Computed values

Within MACE-MPA-0 (machine-learned potential), LaEuRu4Al6 in P6/mmm is found to have an isotropic shear modulus μ (Hill approximation) of 41.31 GPa, an E_Hill of 110.3 GPa, a C11 of 139.6 GPa, a C12 of 79.12 GPa, a C13 of 102.4 GPa and a C33 of 176.1 GPa.

Within PET-MAD-S 1.6 (machine-learned potential), SrMg2Tl in P4/mmm (remark: doubtful: it relaxed to a cell whose proportions differ from the given one's by over 8%) is found to have an isotropic shear modulus μ (Hill approximation) of 13.87 GPa, an E_Hill of 35.89 GPa, a C11 of 43.57 GPa, a C12 of 15.10 GPa, a C13 of 25.20 GPa and a C33 of 46.50 GPa.

HfTaC2 in C2/m (C2/m order) was studied in PET-OMAD-S (machine-learned potential), where its isotropic shear modulus μ (Hill approximation) equals 168.7 GPa, its E_Hill equals 418.5 GPa, its Γ-point frequency of the computational cell's topmost phonon branch equals 665.1 cm^-1, its energy relative to the Cm ordering equals 2.817 meV per atom, its Poisson's ratio ν_H in the Hill approximation equals 0.240 and its longitudinal sound velocity v_l (polycrystalline) equals 5.971 km s⁻¹. In experiments on HfTaC2 (alloy, Fm-3m), the Young's modulus is 559.3 GPa.

Within PET-OMat-S (machine-learned potential), RhCu3 in Cmmm is found to have an isotropic shear modulus μ (Hill approximation) of 55.77 GPa, an E_Hill of 150.7 GPa, a Poisson's ratio ν_H in the Hill approximation of 0.351, a longitudinal sound velocity v_l (polycrystalline) of 4.993 km s⁻¹, a speed of sound (shear waves, polycrystal) of 2.393 km s⁻¹ and a Debye temperature Θ_D from the average sound velocity of 345.1 K.

GeSSe in P1 was studied in PET-OMat-S+D3(BJ) (machine-learned potential), where its isotropic shear modulus μ (Hill approximation) equals 16.51 GPa, its E_Hill equals 39.69 GPa, its Γ-point frequency of the computational cell's topmost phonon branch equals 377.0 cm^-1 and its energy relative to the I212121 ordering equals 1.956 meV per atom.

ThFe4Al8 in I4/mmm was studied in r2SCAN meta-GGA (remark: doubtful), where its isotropic shear modulus μ (Hill approximation) equals 86.84 GPa, its E_Hill equals 208.8 GPa, its C11 equals 273.1 GPa, its C12 equals 27.95 GPa, its C13 equals 44.22 GPa and its C33 equals 272.7 GPa.

Within PET-OMat-S (machine-learned potential), MoW in Pm-3m (with the lattice vectors of NbW) is found to have an isotropic shear modulus μ (Hill approximation) of 108.6 GPa, an E_Hill of 277.3 GPa, a C11 of 378.5 GPa, a C12 of 121.8 GPa, a C44 of 97.06 GPa and a Poisson's ratio ν_H in the Hill approximation of 0.277.

Within PET-OMat-S (machine-learned potential), AgAl7 in R-3m is found to have an isotropic shear modulus μ (Hill approximation) of 27.08 GPa, an E_Hill of 72.55 GPa, a C11 of 110.1 GPa, a C12 of 56.74 GPa, a C13 of 57.92 GPa and a C33 of 112.8 GPa.